compound, space group, system, theory, calculated band gap [eV], observed
AgSbS, Pnma, -, HSE06, 0.82, -
ScIn(BO3)2, R-3, -, HSE06, 5.98, -
Cs3GaO3, C2/m, -, HSE06, 4.26, -
Gd2SCl4, C2/c, -, HSE06, 4.67, -
Ti15WS32, R-3m, no spin, r2SCANh, 0.00, -
PuAl4, Imma, -, r²SCAN, 0.00, -
Mg2Sn2As3P, C2, -, HSE06, 1.49, -
ZnBeSi2N4, Pc, start: r²SCAN, GW (G₀W₀@r2SCAN), 6.55, -
SrIr2O6, P-31m, -, HSE06, 1.35, -
KSr23Zr4O32, Cmmm, -, r2SCAN0, 0.00, -
SrAu2SnS4, C222_1, -, G0W0 with spin-orbit coupling, 1.62, -
YZrRu2, P4/mmm, -, r²SCAN, 0.00, -
SrMg15B144N16, R3m, -, HSE06, 2.18, -
CaB2C6, Amm2, -, HSE06, 0.96, -
ScNb2O6, P4_2/mnm, -, HSE06, 0.00, -
CaAl2Si2-type BaCd2As2, P-3m1, -, an optimally tuned hybrid with spin-orbit coupling, 0.80, "band gap 0.73 eV (powder, photoluminescence)"